Calculations on CdInGaTe4 (space group I-4, No. 82) with PET-OMat-S (machine-learned potential) yield an atomic volume of 35.3 Å³ per atom.
Calculations on Si3Ge2Sn (space group P3m1, No. 156) with GFN1-xTB (tight binding) yield an atomic volume of 24.1 Å³ per atom.
With r2SCAN+rVV10, we obtain for Ni2AgCuIn2 (space group P3m1) (-1% biaxial strain in the (11-20) plane) an atomic volume of 14.7 Å³ per atom.
With PET-OMat-S (machine-learned potential), we obtain for χ-WCo3 (biaxially strained by -2% in the (0001) plane) an atomic volume of 11.2 Å³ per atom. In the lab, unstrained WCo3 (P63/mmc) shows a volume of 11.69 Å³/atom (diffraction).